crystal	symmetry	functional	remark	result	measured
P63mc MoN(11-20) on P3121 GeO2(10-10)	-	r2SCAN+rVV10	this method failed a lab check: work of separation	W_sep 2.49 J/m^2	-
Co₄Zr₄Y₅	No. 87	r2SCAN + SOC	-	orbital moment of Zr for c-axis magnetisation -0.007 μB; m_orb(Zr) for M ∥ a -0.009 μB	-
Cr(110) on TiO2(110) (rutile structure)	-	r2SCAN+rVV10	this method failed a lab check: a work of adhesion's change between two substrates	W_sep 1.90 J/m^2; work of adhesion (capped at twice the metal surface energy) 1.90 J/m^2; θ_c 113 degrees	-
InCoHf	No. 63	r2SCAN	-	Néel temperature 292 K; maximum spin-wave velocity 98 km s⁻¹	-
hcp holmium	-	PBE0	-	cell volume per atom 32.4 Å³/atom	volume 31.12 Å³/atom (diffraction)
PtFeV	No. 63	r2SCAN + SOC	-	m_orb(Fe) for M ∥ b 0.064 μB; m_orb(Fe) for M ∥ a 0.047 μB; m_orb(Pt) for M ∥ a 0.027 μB	-
VRbP₂S₇	No. 5	r2SCAN+rVV10	-	rms displacement of P along the a axis at 298 K 0.099 Å; b-axis RMS displacement of P at 298 K 0.106 Å; rms vibrational amplitude of phosphorus in the c direction at 298 K 0.123 Å; rms displacement of S along the a axis at 298 K 0.132 Å; b-axis RMS displacement of S at 298 K 0.133 Å; rms vibrational amplitude of sulfur in the c direction at 298 K 0.140 Å	-
FeCrB	No. 46	r2SCAN + SOC	-	MAE per unit volume 0.33 MJ/m³; E_MCA 0.029 meV per magnetic atom	-